{"formula": "HfMoN2", "sg": "Pnma", "case": "(010) surface, 6.0 Å film", "xc": "rev-vdW-DF2", "work function [eV]": 4.03}
{"formula": "gamma-CuTi-type TiAg", "case": "W(Ag) center, 1 in 16", "xc": "WC", "remark": "doubtful: it includes the strain energy of another functional's geometry", "substitution energy [eV]": 2.13}
{"formula": "monoclinic Co2Ni2Ge3Si5", "sg": "Cm", "xc": "optB88-vdW", "density of states within about 0.4 eV of the Fermi level [states/eV per atom]": 0.251}
{"formula": "hexagonal Y2AsSb(11-20) surface", "sg": "P63/mmc", "case": "10.4 Å film", "xc": "vdW-DF-cx", "remark": "doubtful: it includes the strain energy of another functional's geometry", "surface energy [J/m²]": 1.37}
{"formula": "trigonal Sr3SSe2(11-20) surface", "sg": "P-3m1", "case": "10.8 Å film", "xc": "DFT-r2SCAN", "ionization potential [eV]": 4.19}
{"formula": "orthorhombic indium gallium aluminum antimonide In2Ga4AlSb7", "sg": "Imm2", "case": "Sb(In) (q = 0) center, 28-atom cell", "xc": "CAM-B3LYP", "calculated widest gap near the Fermi level [eV]": 2.002, "calculated gap between filled and empty levels [eV]": 2.002}
{"formula": "orthorhombic Pd-In compound PdIn2(010) surface", "sg": "Fddd", "case": "12.3 Å film", "xc": "DFT-HSE06", "calculated band gap [eV]": 0.00}
{"formula": "monoclinic cesium aluminum selenide CsAlSe2(001) surface", "sg": "C2/c", "case": "22.2 Å film", "xc": "DFT-r2SCAN", "surface energy [J/m²]": 0.46}
{"formula": "monoclinic Ba2Bi2O2Se3", "sg": "C2/m", "case": "Mg(Bi) center, 1 in 6", "xc": "DFT-PBEsol", "substitution energy [eV]": -0.56}
{"formula": "Cr3Si-type Mo3Sn", "case": "Cr(Mo) center, 1 in 24", "xc": "DFT-r2SCAN", "density of states within about 0.4 eV of the Fermi level [states/eV per atom]": 0.571}
{"formula": "monoclinic Sc4GeCBi", "sg": "P21/m", "case": "Sb(Bi) center, 1 in 4", "xc": "DFT-PBEsol", "substitution energy [eV]": -0.58}
{"formula": "rhombohedral BaFe2B2O7", "sg": "R32", "case": "S(O) center (2-fold site), 1 in 28", "xc": "DFT-HSE06", "remark": "not the ground state; doubtful: it includes the strain energy of another functional's geometry", "substitution energy [eV]": 2.13}
{"formula": "rhombohedral copper iridium sulfide CuIrS2(11-20) surface", "sg": "R-3m", "case": "7.1 Å film", "xc": "optB86b-vdW", "electron affinity [eV]": 5.06}
{"formula": "melilite-type strontium zinc silicate", "case": "Mg(Zn) center, 1 in 4", "xc": "PET-OMat-S (machine-learned potential)", "substitution energy [eV]": -2.62}
{"formula": "triclinic Pb7SnSe3Te5", "sg": "P1", "case": "Va(Pb) (q = 0) center (site 6 of 7), 32-atom cell", "xc": "DFT-r2SCAN", "calculated widest gap near the Fermi level [eV]": 0.701, "calculated gap between filled and empty levels [eV]": 0.000}
{"formula": "VRh", "sg": "P4/mmm", "xc": "SevenNet-0 (machine-learned potential)", "volume [Å³ per atom]": 13.7, "experiment": "volume 13.58 Å³/atom (diffraction)"}